In the lab, Nb3Ga (Pm-3n) shows a volume of 17.21 Å³/atom (diffraction). We ran PET-OMAD-S (machine-learned potential) on A15 Nb3Ga in Pm-3n and found that its atomic volume is 16.8 Å³ per atom.
When K2TaNbO6 in P4mm (+0.75% uniaxial strain along [100]) is calculated with GGA-PBE, the atomic volume is 13.3 Å³ per atom.
When Ta2TiVC4 in C2/m is calculated with PET-MAD-S 1.6 (machine-learned potential), the atomic volume is 10.3 Å³ per atom.
When Cu2CoAl in P-3m1 (-0.75% uniaxial strain along [0001]) is calculated with PET-OMat-S (machine-learned potential), the atomic volume is 12.4 Å³ per atom.
We ran PET-OMat-S (machine-learned potential) on VWO5 in Pmm2 and found that its atomic volume is 13.3 Å³ per atom.
We ran GGA-PBE on BiIn2GaSe6 in R3 and found that its atomic volume is 26.9 Å³ per atom.
We ran RPBE on TiSiO4 (titanium orthosilicate) in Cmmm (-1.5% uniaxial strain along [100]) and found that its atomic volume is 9.5 Å³ per atom.
We ran r²SCAN on Ge4SSe3 in P4/mmm and found that its atomic volume is 21.4 Å³ per atom.
As measured, Rh6B2Sn5 (P-62m) has a volume of 15.92 Å³/atom (diffraction). When Rh6B2Sn5 in P-62m is calculated with GGA-PBEsol, the atomic volume is 16.0 Å³ per atom.
We ran PBE+U on GdPdIn4 in P21/m and found that its atomic volume is 23.8 Å³ per atom.
When In5AlN6 in Pmm2 is calculated with MACE-MPA-0 (machine-learned potential), the atomic volume is 15.1 Å³ per atom.
Experiment gives unstrained AgLa (Pm-3m) a volume of 26.58 Å³/atom (diffraction). When CsCl-type AgLa (+2% biaxial strain in the (001) plane) is calculated with GGA-PBE, the atomic volume is 28.3 Å³ per atom.
When Si5Ge4Sn in R3m (at 4 GPa) is calculated with GGA-PBEsol, the atomic volume is 21.3 Å³ per atom.
We ran GFN1-xTB (tight binding) on Sn2PbSi5 in Pm and found that its atomic volume is 26.5 Å³ per atom.
We ran SevenNet-l3i5 (machine-learned potential) on TiNb2N3 in C2/m (+1% biaxial strain in the (001) plane) and found that its atomic volume is 10.6 Å³ per atom.
When NbTa5C6 in P-3m1 is calculated with PET-OMAD-S (machine-learned potential), the atomic volume is 11.0 Å³ per atom.